Relaxed structures from a DFT study of Sn on Si's site in Si2CN4 (Aea2)

They can include metastable forms and reference structures, such as a clean host or a free molecule. Learned potentials proposed many of the starting structures, and made any amorphous part.

A periodic cell (C12N48Si23Sn, charge +2), relaxed in DD-RSH-CAM:
84
Lattice="10.9346 0 0 5.4673 -6.963 -7.2743 5.4673 6.963 -7.2743" pbc="T T T"
C 16.322 -0.028 -14.341
C 11.827 0.171 -14.128
N 18.883 1.243 -12.036
N 13.693 -1.338 -11.944
C 19.132 0.079 -11.906
N 19.392 -1.083 -11.756
C 13.604 -0.168 -11.72
N 13.484 1.004 -11.467
Si 15.903 -2.623 -9.86
Si 7.634 -4.211 -9.832
Si 10.39 -2.852 -9.654
N 16.242 -1.02 -9.656
Si 16.907 2.931 -9.706
Si 8.71 4.095 -9.661
Si 14.222 4.217 -9.71
Si 13.211 -4.08 -9.613
C 16.311 0.172 -9.581
Si 11.469 2.783 -9.64
N 16.367 1.357 -9.465
C 10.946 -0.036 -9.353
N 10.677 -1.21 -9.346
N 11.219 1.134 -9.312
N 17.049 -3.713 -9.201
N 8.876 -3.387 -8.966
N 11.659 -3.813 -8.928
N 14.42 -3.03 -8.897
N 7.489 3.11 -8.923
N 12.981 3.354 -8.932
N 10.223 3.73 -8.933
N 15.762 3.991 -8.919
Sn 15.883 -4.553 -7.847
Si 11.414 -4.183 -7.259
Si 8.56 -3.139 -7.306
Si 7.648 2.59 -7.285
Si 13.217 3.052 -7.258
Si 10.35 4.12 -7.274
Si 14.056 -2.555 -7.205
Si 16.02 4.245 -7.234
N 11.215 -5.844 -7.072
C 7.915 -0.331 -7.08
N 7.819 0.876 -7.117
N 7.989 -1.542 -7.01
N 13.746 -0.941 -7.043
C 13.706 0.26 -7.038
N 13.676 1.449 -6.993
N 10.5 5.791 -7.032
N 5.872 6.062 -6.962
N 6.558 -5.501 -6.884
N 7.587 -4.525 -6.46
N 12.864 -3.61 -6.516
N 10.093 -3.327 -6.528
N 15.504 -3.143 -6.47
N 6.194 3.174 -6.473
N 11.685 3.323 -6.543
N 8.893 3.532 -6.527
N 14.459 4.073 -6.534
Si 13.086 -4.061 -4.857
Si 10.319 -2.797 -4.906
Si 11.487 2.857 -4.911
Si 8.691 4.01 -4.896
Si 4.915 -2.888 -4.809
N 10.579 -1.131 -4.783
C 10.855 0.039 -4.785
Si 5.986 2.749 -4.788
Si 14.254 4.262 -4.822
Si 7.654 -4.388 -4.694
N 11.111 1.211 -4.746
N 5.33 -1.259 -4.594
C 5.46 -0.069 -4.615
N 5.597 1.125 -4.59
N 13.018 3.232 -4.198
N 10.225 3.81 -4.184
N 6.124 -3.895 -4.07
N 11.591 -3.657 -4.096
N 8.839 -3.225 -4.086
N 4.807 3.786 -4.068
N 3.405 -3.216 -4.049
N 7.539 3.036 -4.03
N 2.338 1.087 -2.375
C 2.622 -0.075 -2.293
N 8.523 -0.988 -2.226
N 2.862 -1.239 -2.15
C 8.571 0.158 -1.994
N 8.67 1.393 -1.717

A periodic cell (C12N48Si23Sn, charge +1, atomic moments summing to 0.7 μB), relaxed in DD-RSH-CAM:
84
Lattice="10.9346 0 0 5.4673 -6.963 -7.2743 5.4673 6.963 -7.2743" pbc="T T T"
C 16.333 0 -14.348
C 11.97 0.139 -14.089
N 13.783 -1.279 -11.969
N 18.888 1.251 -12.01
C 19.12 0.083 -11.913
N 19.359 -1.085 -11.784
C 13.644 -0.13 -11.683
N 13.478 1.023 -11.375
Si 7.617 -4.201 -9.805
Si 15.877 -2.702 -9.803
Si 13.129 -4.092 -9.664
Si 10.352 -2.82 -9.653
Si 16.917 2.903 -9.697
Si 8.722 4.098 -9.663
Si 14.218 4.222 -9.703
N 16.187 -1.071 -9.597
C 16.306 0.12 -9.557
Si 11.48 2.802 -9.648
N 16.41 1.309 -9.479
N 10.598 -1.168 -9.371
C 10.885 -0.002 -9.374
N 11.165 1.165 -9.331
N 17.042 -3.758 -9.143
N 11.62 -3.736 -8.925
N 8.856 -3.366 -8.944
N 14.389 -3.125 -8.907
N 7.508 3.101 -8.923
N 13.001 3.292 -8.934
N 10.241 3.755 -8.933
N 15.772 3.971 -8.92
Sn 15.942 -4.691 -7.713
Si 11.43 -4.144 -7.265
Si 8.592 -3.13 -7.272
Si 7.662 2.609 -7.276
Si 13.227 3.018 -7.259
Si 10.374 4.139 -7.274
Si 14.103 -2.603 -7.233
Si 16.032 4.274 -7.248
N 11.18 -5.804 -7.074
N 13.758 -0.977 -7.112
C 13.71 0.221 -7.058
N 7.843 0.893 -7.091
N 8.01 -1.526 -6.974
C 7.937 -0.316 -7.048
N 13.668 1.411 -6.967
N 10.548 5.808 -7.039
N 5.948 6.058 -6.951
N 6.743 -5.547 -6.833
N 12.894 -3.62 -6.513
N 10.137 -3.273 -6.519
N 15.566 -3.093 -6.477
N 6.193 3.187 -6.493
N 11.695 3.32 -6.537
N 8.907 3.566 -6.53
N 14.464 4.056 -6.539
N 7.722 -4.546 -6.409
Si 13.108 -4.054 -4.855
Si 10.348 -2.795 -4.882
Si 11.485 2.861 -4.899
Si 8.704 4.048 -4.896
Si 4.936 -2.849 -4.819
C 10.874 0.04 -4.759
Si 5.972 2.798 -4.811
Si 14.235 4.261 -4.833
Si 7.697 -4.376 -4.661
N 10.611 -1.132 -4.74
N 11.124 1.212 -4.745
N 5.316 -1.213 -4.562
C 5.46 -0.025 -4.602
N 5.605 1.168 -4.596
N 13.007 3.24 -4.179
N 10.222 3.792 -4.16
N 6.154 -3.855 -4.075
N 11.617 -3.663 -4.084
N 3.43 -3.208 -4.051
N 8.883 -3.245 -4.073
N 7.494 3.147 -4.068
N 4.781 3.808 -4.069
N 2.393 1.097 -2.39
N 8.38 -1.095 -2.294
C 2.641 -0.07 -2.299
N 2.858 -1.24 -2.152
C 8.241 0.083 -2.21
N 8.153 1.278 -2.056

A periodic cell (C12N48Si23Sn), relaxed in DD-RSH-CAM with forces of up to 0.18 eV/Å left:
84
Lattice="10.9346 0 0 5.4673 -6.963 -7.2743 5.4673 6.963 -7.2743" pbc="T T T"
C 16.374 0.029 -14.37
C 10.799 -0.214 -14.154
N 19.392 -1.161 -11.958
N 13.858 -1.146 -11.925
C 19.148 0.011 -11.947
N 18.896 1.177 -11.893
C 13.669 0.033 -11.85
N 13.475 1.21 -11.729
Si 7.72 -4.162 -9.769
Si 13.164 -4.124 -9.692
Si 10.42 -2.799 -9.704
Si 15.882 -2.827 -9.746
Si 11.466 2.846 -9.704
Si 16.944 2.783 -9.713
Si 8.702 4.12 -9.662
Si 14.238 4.171 -9.672
N 10.705 -1.15 -9.498
C 10.928 0.027 -9.514
C 16.436 -0.035 -9.511
N 16.607 1.146 -9.531
N 11.149 1.203 -9.487
N 16.267 -1.218 -9.442
N 17.101 -3.857 -9.142
N 12.964 3.26 -8.952
N 11.664 -3.722 -8.937
N 8.923 -3.223 -8.948
N 14.409 -3.21 -8.917
N 7.496 3.15 -8.922
N 15.711 3.681 -8.933
N 10.227 3.769 -8.939
Si 11.487 -4.123 -7.272
Si 8.782 -2.85 -7.269
Si 14.146 -2.735 -7.27
Si 7.692 2.762 -7.263
Si 13.123 2.868 -7.29
Si 15.912 4.002 -7.273
Si 10.385 4.172 -7.281
Sn 5.898 -4.301 -7.234
N 13.632 -1.142 -7.185
N 11.116 -5.756 -7.074
N 8.349 -1.232 -7.054
C 8.238 -0.041 -7.077
C 13.548 0.049 -7.148
N 8.126 1.15 -7.054
N 13.447 1.236 -7.076
N 5.486 5.582 -7.057
N 10.694 5.815 -7.078
N 5.165 -6.011 -6.624
N 12.985 -3.759 -6.513
N 10.294 -3.151 -6.513
N 6.176 3.048 -6.502
N 11.633 3.259 -6.528
N 8.882 3.774 -6.529
N 14.388 3.751 -6.535
N 7.669 -3.844 -6.449
N 15.61 -2.952 -6.433
Si 11.482 2.858 -4.867
Si 8.731 4.178 -4.869
Si 14.242 4.16 -4.88
Si 7.714 -4.115 -4.779
Si 13.138 -4.141 -4.845
Si 10.431 -2.781 -4.839
Si 4.889 -2.744 -4.768
Si 6.03 2.806 -4.813
C 10.958 0.037 -4.656
N 11.136 1.22 -4.654
N 10.782 -1.147 -4.614
C 5.454 0.029 -4.462
N 5.724 1.19 -4.475
N 5.181 -1.132 -4.386
N 6.164 -3.716 -4.099
N 11.64 -3.748 -4.087
N 8.93 -3.144 -4.063
N 7.528 3.232 -4.081
N 13.015 3.214 -4.146
N 4.798 3.776 -4.099
N 10.242 3.81 -4.14
N 3.411 -3.22 -4.042
N 2.851 -1.214 -2.155
C 2.727 -0.027 -2.222
C 8.267 0.026 -2.188
N 2.593 1.165 -2.234
N 8.027 1.198 -2.203
N 8.515 -1.144 -2.128

A periodic cell (C12N48Si23Sn, charge -1, atomic moments summing to 0.7 μB), relaxed in DD-RSH-CAM:
84
Lattice="10.9346 0 0 5.4673 -6.963 -7.2743 5.4673 6.963 -7.2743" pbc="T T T"
C 16.365 0.027 -14.38
C 10.935 -0.327 -13.636
N 11.024 0.716 -13.05
N 19.355 -1.176 -11.953
N 13.807 -1.148 -11.962
C 19.121 -0.001 -11.961
N 18.862 1.166 -11.929
C 13.703 0.041 -11.841
N 13.618 1.224 -11.671
Si 7.687 -4.126 -9.77
Si 13.157 -4.117 -9.704
Si 10.408 -2.803 -9.715
Si 15.882 -2.796 -9.741
Si 11.476 2.842 -9.707
Si 16.942 2.829 -9.719
Si 8.722 4.136 -9.69
Si 14.225 4.171 -9.688
N 10.702 -1.151 -9.516
N 16.142 -1.144 -9.497
C 10.927 0.025 -9.519
C 16.382 0.023 -9.527
N 11.148 1.2 -9.464
N 16.618 1.195 -9.513
N 17.135 -3.716 -9.13
N 11.654 -3.722 -8.954
N 8.924 -3.23 -8.958
N 14.392 -3.196 -8.945
N 7.502 3.187 -8.938
N 12.974 3.238 -8.947
N 15.713 3.736 -8.944
N 10.235 3.773 -8.946
Sn 5.836 -4.654 -7.279
Si 11.47 -4.116 -7.289
Si 8.719 -2.893 -7.273
Si 14.191 -2.792 -7.274
Si 7.684 2.763 -7.284
Si 13.125 2.84 -7.287
Si 15.904 4.057 -7.273
Si 10.384 4.163 -7.286
N 11.105 -5.759 -7.104
N 8.32 -1.248 -7.074
N 13.747 -1.168 -7.13
C 8.205 -0.059 -7.105
C 13.597 0.016 -7.12
N 8.095 1.137 -7.096
N 13.433 1.2 -7.07
N 10.687 5.811 -7.07
N 5.4 5.635 -7.041
N 7.615 -3.895 -6.475
N 12.967 -3.761 -6.527
N 10.265 -3.159 -6.53
N 15.633 -3.12 -6.464
N 6.169 3.059 -6.522
N 11.629 3.246 -6.535
N 14.383 3.73 -6.54
N 8.881 3.758 -6.537
Si 13.137 -4.14 -4.86
Si 10.415 -2.778 -4.862
Si 11.467 2.87 -4.866
Si 14.232 4.147 -4.892
Si 8.718 4.182 -4.881
Si 7.716 -4.14 -4.811
Si 4.921 -2.817 -4.831
Si 6.019 2.79 -4.837
N 10.773 -1.138 -4.656
C 10.934 0.048 -4.674
N 11.093 1.234 -4.654
C 5.457 -0.004 -4.555
N 5.211 -1.171 -4.537
N 5.699 1.169 -4.516
N 13.012 3.195 -4.169
N 6.19 -3.725 -4.084
N 11.642 -3.724 -4.101
N 3.429 -3.235 -4.063
N 8.923 -3.136 -4.081
N 7.519 3.218 -4.099
N 4.793 3.768 -4.113
N 10.231 3.836 -4.147
C 2.717 -0.003 -2.253
N 2.902 -1.186 -2.215
N 8.439 -1.151 -2.167
C 8.228 0.025 -2.205
N 2.529 1.179 -2.246
N 8.011 1.202 -2.201

A periodic cell (C12N48Si23Sn, charge -2), relaxed in DD-RSH-CAM:
84
Lattice="10.9346 0 0 5.4673 -6.963 -7.2743 5.4673 6.963 -7.2743" pbc="T T T"
C 16.377 0.033 -14.403
C 10.922 -0.555 -13.292
N 10.984 0.188 -12.386
N 13.872 -1.127 -11.968
C 19.077 -0.016 -11.961
N 19.227 -1.205 -11.929
C 13.728 0.059 -11.864
N 18.852 1.16 -11.946
N 13.651 1.245 -11.707
Si 7.672 -4.115 -9.768
Si 13.159 -4.097 -9.721
Si 10.404 -2.785 -9.726
Si 15.896 -2.793 -9.741
Si 11.484 2.838 -9.721
Si 16.939 2.849 -9.722
Si 8.731 4.144 -9.707
Si 14.23 4.185 -9.702
N 10.693 -1.139 -9.492
N 16.127 -1.124 -9.528
C 10.935 0.033 -9.513
C 16.375 0.041 -9.534
N 16.616 1.214 -9.496
N 11.172 1.205 -9.423
N 17.135 -3.704 -9.129
N 11.655 -3.709 -8.969
N 8.926 -3.225 -8.969
N 14.392 -3.184 -8.959
N 12.98 3.251 -8.958
N 10.241 3.775 -8.958
N 15.719 3.771 -8.952
N 7.506 3.203 -8.948
Sn 5.786 -4.819 -7.322
Si 11.476 -4.102 -7.303
Si 8.709 -2.891 -7.282
Si 14.207 -2.781 -7.28
Si 7.679 2.781 -7.291
Si 13.136 2.852 -7.297
Si 15.913 4.136 -7.277
Si 10.39 4.166 -7.298
N 13.704 -1.161 -7.17
N 11.112 -5.751 -7.131
N 8.35 -1.227 -7.097
C 8.218 -0.04 -7.122
C 13.582 0.025 -7.143
N 8.096 1.155 -7.105
N 13.443 1.212 -7.075
N 5.385 5.707 -7.062
N 10.706 5.816 -7.093
N 7.605 -3.868 -6.491
N 12.974 -3.757 -6.539
N 10.27 -3.153 -6.545
N 15.646 -3.076 -6.491
N 6.166 3.081 -6.539
N 11.634 3.251 -6.544
N 14.386 3.742 -6.549
N 8.886 3.77 -6.548
Si 13.144 -4.143 -4.871
Si 4.93 -2.81 -4.866
Si 10.416 -2.78 -4.874
Si 6.015 2.812 -4.857
Si 11.472 2.87 -4.873
Si 14.218 4.149 -4.901
Si 8.731 4.2 -4.89
Si 7.714 -4.126 -4.846
N 10.782 -1.139 -4.669
C 10.933 0.047 -4.69
N 11.08 1.234 -4.676
C 5.465 0.009 -4.559
N 5.229 -1.161 -4.525
N 5.699 1.186 -4.533
N 13.021 3.163 -4.182
N 10.237 3.833 -4.152
N 6.189 -3.728 -4.1
N 11.646 -3.722 -4.112
N 3.438 -3.235 -4.078
N 8.924 -3.125 -4.093
N 7.516 3.244 -4.115
N 4.787 3.784 -4.123
C 2.722 0.005 -2.258
N 2.927 -1.177 -2.235
N 8.411 -1.138 -2.2
C 8.219 0.041 -2.231
N 2.523 1.184 -2.246
N 8.009 1.22 -2.231

A periodic cell (C12N48Si23Sn, charge +1, atomic moments summing to 0.7 μB), relaxed in DD-RSH-CAM with forces of up to 0.13 eV/Å left:
84
Lattice="10.9346 0 0 5.4673 -6.963 -7.2743 5.4673 6.963 -7.2743" pbc="T T T"
C 16.373 0.035 -14.36
C 10.826 -0.233 -14.224
N 19.412 -1.15 -11.996
C 19.162 0.021 -11.96
N 13.823 -1.158 -11.943
C 13.65 0.023 -11.858
N 18.931 1.19 -11.901
N 13.447 1.199 -11.744
Si 7.732 -4.168 -9.775
Si 15.876 -2.824 -9.756
Si 13.168 -4.128 -9.68
Si 10.423 -2.794 -9.697
Si 11.452 2.847 -9.705
Si 16.954 2.761 -9.729
Si 8.694 4.126 -9.655
Si 14.224 4.171 -9.677
N 10.71 -1.149 -9.483
C 10.93 0.028 -9.499
C 16.443 -0.048 -9.507
N 16.615 1.132 -9.532
N 11.146 1.205 -9.478
N 16.276 -1.231 -9.429
N 17.097 -3.87 -9.162
N 12.951 3.273 -8.955
N 11.665 -3.727 -8.939
N 8.922 -3.224 -8.946
N 14.417 -3.215 -8.91
N 7.489 3.147 -8.917
N 15.703 3.652 -8.942
N 10.218 3.773 -8.938
Si 11.489 -4.124 -7.272
Si 8.803 -2.842 -7.269
Si 14.129 -2.719 -7.273
Si 7.708 2.755 -7.264
Si 13.105 2.868 -7.296
Si 15.883 3.893 -7.29
Si 10.385 4.181 -7.282
Sn 5.93 -4.173 -7.243
N 13.62 -1.131 -7.187
N 5.506 5.567 -7.215
N 11.122 -5.752 -7.061
C 8.219 -0.049 -7.067
C 13.545 0.059 -7.148
N 13.459 1.248 -7.076
N 10.685 5.822 -7.069
N 8.344 -1.238 -7.049
N 8.085 1.14 -7.038
N 5.196 -6.034 -6.695
N 12.987 -3.756 -6.515
N 10.305 -3.143 -6.51
N 6.191 3.091 -6.479
N 11.63 3.265 -6.527
N 8.885 3.767 -6.53
N 14.385 3.759 -6.535
N 7.695 -3.854 -6.446
N 15.588 -2.937 -6.413
Si 11.48 2.859 -4.87
Si 8.73 4.17 -4.872
Si 14.238 4.166 -4.871
Si 7.717 -4.119 -4.771
Si 13.142 -4.131 -4.848
Si 10.435 -2.772 -4.838
Si 6.034 2.811 -4.787
Si 4.885 -2.727 -4.746
N 11.141 1.224 -4.65
N 10.781 -1.142 -4.599
C 10.961 0.041 -4.649
C 5.453 0.036 -4.456
N 5.706 1.2 -4.494
N 5.2 -1.128 -4.358
N 11.64 -3.753 -4.094
N 6.159 -3.724 -4.108
N 8.928 -3.14 -4.064
N 7.536 3.223 -4.071
N 13.013 3.221 -4.147
N 4.8 3.79 -4.098
N 10.24 3.814 -4.143
N 3.403 -3.202 -4.036
C 2.728 -0.027 -2.214
C 8.289 0.022 -2.169
N 2.602 1.165 -2.238
N 8.041 1.191 -2.187
N 2.832 -1.215 -2.126
N 8.57 -1.143 -2.086

A periodic cell (C12N48Si23Sn, charge +1, atomic moments summing to 0.7 μB), relaxed in HSE06 with forces of up to 0.19 eV/Å left:
84
Lattice="10.9346 0 0 5.4673 -6.963 -7.2743 5.4673 6.963 -7.2743" pbc="T T T"
C 16.375 0.036 -14.356
C 10.79 -0.2 -14.135
N 13.824 -1.159 -11.895
N 19.393 -1.151 -11.913
C 19.161 0.028 -11.9
C 13.653 0.027 -11.809
N 18.922 1.203 -11.83
N 13.478 1.211 -11.664
Si 7.714 -4.172 -9.787
Si 15.886 -2.835 -9.755
Si 13.159 -4.117 -9.701
Si 10.406 -2.805 -9.716
Si 16.951 2.771 -9.735
Si 11.474 2.861 -9.717
Si 8.702 4.121 -9.669
Si 14.25 4.165 -9.695
N 10.72 -1.155 -9.485
C 10.946 0.027 -9.506
C 16.436 -0.047 -9.493
N 16.599 1.14 -9.524
N 11.171 1.209 -9.479
N 16.276 -1.235 -9.409
N 17.083 -3.903 -9.162
N 11.656 -3.726 -8.958
N 8.904 -3.21 -8.97
N 12.971 3.271 -8.971
N 15.725 3.689 -8.957
N 10.232 3.775 -8.959
N 14.407 -3.21 -8.934
N 7.505 3.126 -8.94
Si 11.491 -4.116 -7.282
Si 8.769 -2.865 -7.28
Si 14.15 -2.719 -7.284
Si 7.692 2.743 -7.273
Si 13.133 2.883 -7.3
Si 15.921 4.028 -7.292
Si 10.386 4.173 -7.295
Sn 5.877 -4.335 -7.242
N 13.595 -1.136 -7.198
C 13.562 0.064 -7.153
N 11.104 -5.741 -7.057
C 8.211 -0.066 -7.054
N 13.512 1.26 -7.073
N 5.542 5.605 -7.076
N 10.708 5.814 -7.065
N 8.288 -1.267 -7.028
N 8.132 1.133 -7.03
N 5.094 -6.007 -6.566
N 14.383 3.811 -6.558
N 7.683 -3.918 -6.48
N 13.001 -3.77 -6.532
N 10.301 -3.125 -6.538
N 15.636 -2.905 -6.462
N 6.162 3.034 -6.524
N 11.629 3.245 -6.548
N 8.874 3.781 -6.549
Si 13.14 -4.13 -4.861
Si 10.43 -2.771 -4.861
Si 11.482 2.863 -4.883
Si 8.736 4.174 -4.887
Si 14.236 4.173 -4.892
Si 7.716 -4.127 -4.799
Si 4.895 -2.736 -4.789
Si 6.031 2.815 -4.835
N 10.794 -1.148 -4.588
C 10.955 0.043 -4.639
N 11.113 1.233 -4.64
C 5.474 0.028 -4.417
N 5.718 1.201 -4.435
N 5.233 -1.146 -4.317
N 13.02 3.204 -4.169
N 10.251 3.835 -4.159
N 11.631 -3.758 -4.115
N 6.161 -3.725 -4.127
N 3.406 -3.187 -4.065
N 8.919 -3.128 -4.094
N 7.534 3.223 -4.099
N 4.799 3.788 -4.121
C 2.735 -0.031 -2.213
C 8.269 0.023 -2.182
N 2.638 1.168 -2.245
N 8.004 1.195 -2.204
N 2.827 -1.226 -2.129
N 8.539 -1.148 -2.109
